{"formula": "Fe2P", "sg": "P-62m", "experiment": "density = 6.9 g/cm³ (hexagonal, theoretical density), a = 5.864, c = 3.46 Å (C22 type, X-ray diffraction)", "xc": "DFT-PBEsol", "mass per unit volume [g/cm3]": 7.377, "average nearest-neighbor distance ⟨dNN⟩ [Å]": 2.229, "a-axis lattice constant [Å]": 5.716, "c [Å]": 3.405, "mean first-shell distance ⟨R⟩ for the Fe site [Å]": 2.462}
{"formula": "CdMgTe2", "sg": "I-42d, no. 122", "xc": "DFT-PBEsol", "mass per unit volume [g/cm3]": 4.815, "average nearest-neighbor distance ⟨dNN⟩ [Å]": 2.793, "a-axis lattice constant [Å]": 6.460, "c [Å]": 12.95, "min. NN distance for Cd [Å]": 2.814}
{"formula": "SnZrPbBaO6", "sg": "Pmm2, no. 25", "xc": "DFT-PBEsol", "mass per unit volume [g/cm3]": 7.610, "average nearest-neighbor distance ⟨dNN⟩ [Å]": 2.187, "a-axis lattice constant [Å]": 5.822, "b lattice parameter [Å]": 5.848, "c [Å]": 4.169, "avg. NN distance at the Sn site (5 neighbors) [Å]": 2.055}
{"formula": "zinc-blende CuCl", "sg": "F-43m, no. 216", "case": "biaxially strained by -0.75% in the (110) plane", "experiment": "unstrained CuCl (sphalerite, F-43m): density = 4.139 g/cm³ (298 K, X-ray density)", "xc": "DFT-PBE", "mass per unit volume [g/cm3]": 4.141, "average nearest-neighbor distance ⟨dNN⟩ [Å]": 2.340, "minimum first-shell distance around Cu [Å]": 2.340, "longest Cu–neighbour distance in the first coordination sphere [Å]": 2.350, "relative change in the (110) interplanar spacing [%]": 0.894}
{"formula": "GeZrO3", "sg": "Pm-3m", "xc": "DFT-PBEsol", "mass per unit volume [g/cm3]": 5.182, "average nearest-neighbor distance ⟨dNN⟩ [Å]": 2.209, "a-axis lattice constant [Å]": 4.079, "avg. NN distance at the Ge site (12 neighbors) [Å]": 2.885}
{"formula": "HfSi3O8", "sg": "C2, no. 5", "xc": "DFT-PBE", "mass per unit volume [g/cm3]": 2.949, "average nearest-neighbor distance ⟨dNN⟩ [Å]": 1.653, "a-axis lattice constant [Å]": 7.545, "b lattice parameter [Å]": 7.673, "c [Å]": 7.601, "conventional unit cell angle β [°]": 90.00}
{"formula": "W6CdSiSe6", "sg": "P-6", "xc": "DFT-PBE", "mass per unit volume [g/cm3]": 10.11, "average nearest-neighbor distance ⟨dNN⟩ [Å]": 2.686, "a-axis lattice constant [Å]": 8.409, "c [Å]": 4.607, "avg. NN distance at the Si site (12 neighbors) [Å]": 3.244}
{"formula": "Pt2TiSc", "sg": "Amm2, no. 38", "xc": "DFT-PBEsol", "mass per unit volume [g/cm3]": 11.98, "average nearest-neighbor distance ⟨dNN⟩ [Å]": 2.644, "a-axis lattice constant [Å]": 4.355, "b lattice parameter [Å]": 3.083, "c [Å]": 9.973, "avg. NN distance at the Ti site (9 neighbors) [Å]": 2.807}
{"formula": "Co2AuIn2", "sg": "P3m1", "xc": "DFT-PBEsol", "mass per unit volume [g/cm3]": 10.94, "average nearest-neighbor distance ⟨dNN⟩ [Å]": 2.548, "a-axis lattice constant [Å]": 4.277, "c [Å]": 5.218, "avg. NN distance at the Co site (11 neighbors) [Å]": 2.692}
{"formula": "Cu3Au-type Ir3Ta", "experiment": "density = 20.6 g/cm³ (approximate), a = 3.886 Å (diffraction)", "xc": "DFT-PBE", "mass per unit volume [g/cm3]": 20.82, "average nearest-neighbor distance ⟨dNN⟩ [Å]": 2.775, "a-axis lattice constant [Å]": 3.924, "avg. NN distance at the Ir site (12 neighbors) [Å]": 2.775}
{"formula": "TiMgO3", "sg": "P4mm, no. 99", "experiment": "TiMgO3 (hexagonal, R-3): density = 3.85 g/cm³ (298 K)", "xc": "DFT-PBEsol", "mass per unit volume [g/cm3]": 3.264, "average nearest-neighbor distance ⟨dNN⟩ [Å]": 1.877, "a-axis lattice constant [Å]": 3.687, "c [Å]": 4.496, "avg. NN distance at the Mg site (12 neighbors) [Å]": 2.653}
{"formula": "Na", "sg": "P63/mmc", "experiment": "density = 1.009 g/cm³ (hcp, 5 K, X-ray), a = 3.767, c = 6.154 Å (α)", "xc": "DFT-PBEsol", "mass per unit volume [g/cm3]": 1.050, "a-axis lattice constant [Å]": 3.711}
{"formula": "Bi2Ag", "sg": "P2_1/m, no. 11", "xc": "DFT-PBEsol", "mass per unit volume [g/cm3]": 10.50, "average nearest-neighbor distance ⟨dNN⟩ [Å]": 3.040, "a-axis lattice constant [Å]": 6.281, "b lattice parameter [Å]": 4.431, "c [Å]": 6.281, "conventional unit cell angle β [°]": 107.9}
{"formula": "Sr2SbVO6", "sg": "P4/mmm, no. 123", "xc": "DFT-PBEsol", "mass per unit volume [g/cm3]": 5.872, "average nearest-neighbor distance ⟨dNN⟩ [Å]": 2.121, "a-axis lattice constant [Å]": 3.953, "c [Å]": 8.036, "avg. NN distance at the Sr site (6 neighbors) [Å]": 2.720}
{"formula": "Y2Al3N5", "sg": "R-3m", "xc": "DFT-PBEsol", "mass per unit volume [g/cm3]": 5.103, "average nearest-neighbor distance ⟨dNN⟩ [Å]": 2.165, "a-axis lattice constant [Å]": 3.130, "c [Å]": 37.84, "avg. NN distance at the Al site (6 neighbors) [Å]": 2.130}
{"formula": "Hf4ZrN5", "sg": "I4/m, no. 87", "xc": "DFT (r2SCAN)", "mass per unit volume [g/cm3]": 12.53, "average nearest-neighbor distance ⟨dNN⟩ [Å]": 2.239, "a-axis lattice constant [Å]": 7.157, "c [Å]": 4.529, "avg. NN distance at the Hf site (6 neighbors) [Å]": 2.256}
{"formula": "H2TeO4", "sg": "P212121", "xc": "r²SCAN+D3(BJ)", "mass per unit volume [g/cm3]": 4.194, "average nearest-neighbor distance ⟨dNN⟩ [Å]": 1.325, "a-axis lattice constant [Å]": 4.646, "b lattice parameter [Å]": 7.692, "c [Å]": 8.580, "avg. NN distance at the Te site (4 neighbors) [Å]": 1.861}
{"formula": "chalcopyrite AgGaSe2", "sg": "I-42d", "experiment": "density = 5.7 g/cm³ (chalcopyrite, 298 K), a = 5.985, c = 10.9 Å (chalcopyrite, 298 K)", "xc": "DFT-PBE", "mass per unit volume [g/cm3]": 5.395, "average nearest-neighbor distance ⟨dNN⟩ [Å]": 2.517, "a-axis lattice constant [Å]": 6.048, "c [Å]": 11.29, "avg. NN distance at the Se site (4 neighbors) [Å]": 2.566}
{"formula": "Zr2CSi", "sg": "Pmmn, no. 59", "xc": "DFT-PBE", "mass per unit volume [g/cm3]": 5.678, "average nearest-neighbor distance ⟨dNN⟩ [Å]": 2.379, "a-axis lattice constant [Å]": 3.309, "b lattice parameter [Å]": 5.161, "c [Å]": 7.622, "avg. NN distance at the Zr site (2 neighbors) [Å]": 2.303}
{"formula": "FeBaO3", "sg": "Pm-3m, no. 221", "case": "↑↓↑↓ spin stacking of (111) planes", "experiment": "FeBaO3 (perovskite type): density = 6.303 g/cm³ (X-ray cell volume)", "xc": "DFT-PBEsol", "mass per unit volume [g/cm3]": 6.787, "average nearest-neighbor distance ⟨dNN⟩ [Å]": 2.108}
{"formula": "GaKGeO4", "sg": "P6_3, no. 173", "xc": "DFT-PBEsol", "mass per unit volume [g/cm3]": 3.680, "average nearest-neighbor distance ⟨dNN⟩ [Å]": 1.928, "a-axis lattice constant [Å]": 5.273, "c [Å]": 9.198, "avg. NN distance at the Ge site (4 neighbors) [Å]": 1.753}
{"formula": "SnPbS2", "sg": "R-3m, no. 166", "experiment": "SnPbS2 (teallite, Pnma): density = 6.567 g/cm³ (calculated from X-ray cell)", "xc": "DFT-PBE", "mass per unit volume [g/cm3]": 6.216, "average nearest-neighbor distance ⟨dNN⟩ [Å]": 2.948, "a-axis lattice constant [Å]": 4.192, "c [Å]": 20.54, "avg. NN distance at the S site (6 neighbors) [Å]": 2.965}
{"formula": "Au8HfSrSb4", "sg": "C2/m, no. 12", "xc": "DFT-PBE", "mass per unit volume [g/cm3]": 12.27, "average nearest-neighbor distance ⟨dNN⟩ [Å]": 2.822, "a-axis lattice constant [Å]": 15.14, "b lattice parameter [Å]": 5.375, "c [Å]": 7.747, "conventional unit cell angle β [°]": 90.02}
{"formula": "In2Sn2AgAu", "sg": "P-6m2, no. 187", "xc": "DFT-PBE", "mass per unit volume [g/cm3]": 8.865, "average nearest-neighbor distance ⟨dNN⟩ [Å]": 3.031, "a-axis lattice constant [Å]": 5.056, "c [Å]": 6.530, "avg. NN distance at the Sn site (14 neighbors) [Å]": 3.333}
{"formula": "Ni4MgO8", "sg": "R-3m, no. 166", "xc": "DFT-PBEsol", "mass per unit volume [g/cm3]": 4.870, "average nearest-neighbor distance ⟨dNN⟩ [Å]": 1.898, "a-axis lattice constant [Å]": 5.679, "c [Å]": 14.18, "avg. NN distance at the Ni site (6 neighbors) [Å]": 1.911}
{"formula": "CoSn2", "sg": "I4/mcm, no. 140", "experiment": "a = 6.361, c = 5.452 Å (C16 (CuAl2 type), X-ray diffraction)", "xc": "DFT-PBEsol", "mass per unit volume [g/cm3]": 9.249, "average nearest-neighbor distance ⟨dNN⟩ [Å]": 2.702, "a-axis lattice constant [Å]": 6.274, "c [Å]": 5.407, "avg. NN distance at the Sn site (15 neighbors) [Å]": 3.121}
{"formula": "V3ZrO8", "sg": "P-4m2, no. 115", "xc": "DFT-PBE", "mass per unit volume [g/cm3]": 4.320, "average nearest-neighbor distance ⟨dNN⟩ [Å]": 1.936, "a-axis lattice constant [Å]": 3.824, "c [Å]": 9.781, "avg. NN distance at the V site (6 neighbors) [Å]": 1.943}
{"formula": "Cd2BaSb2", "sg": "P-3m1, no. 164", "experiment": "a = 4.77, c = 8.08 Å (single crystal, single-crystal X-ray diffraction)", "xc": "DFT (r2SCAN)", "mass per unit volume [g/cm3]": 6.136, "average nearest-neighbor distance ⟨dNN⟩ [Å]": 3.031, "a-axis lattice constant [Å]": 4.819, "c [Å]": 8.150, "avg. NN distance at the Sb site (4 neighbors) [Å]": 2.929}
{"formula": "Ta2Hf", "sg": "Fd-3m, no. 227", "xc": "DFT-PBE", "mass per unit volume [g/cm3]": 14.88, "average nearest-neighbor distance ⟨dNN⟩ [Å]": 2.933, "a-axis lattice constant [Å]": 7.843, "avg. NN distance at the Ta site (6 neighbors) [Å]": 2.773}
{"formula": "YTiO3", "sg": "Pm-3m", "xc": "DFT-PBEsol", "mass per unit volume [g/cm3]": 5.411, "average nearest-neighbor distance ⟨dNN⟩ [Å]": 2.080, "a-axis lattice constant [Å]": 3.842, "avg. NN distance at the Y site (12 neighbors) [Å]": 2.716}
{"formula": "CdZnSeTe", "sg": "P3m1, no. 156", "xc": "DFT-PBEsol", "mass per unit volume [g/cm3]": 5.681, "average nearest-neighbor distance ⟨dNN⟩ [Å]": 2.540, "a-axis lattice constant [Å]": 4.292, "c [Å]": 7.040, "avg. NN distance at the Zn site (4 neighbors) [Å]": 2.584}
{"formula": "CoP", "sg": "P-6m2, no. 187", "experiment": "CoP (MnP type, Pnma): density = 6.24 g/cm³", "xc": "DFT (r2SCAN)", "mass per unit volume [g/cm3]": 6.371, "average nearest-neighbor distance ⟨dNN⟩ [Å]": 2.276, "a-axis lattice constant [Å]": 3.313, "c [Å]": 2.465, "min. NN distance for Co [Å]": 2.276}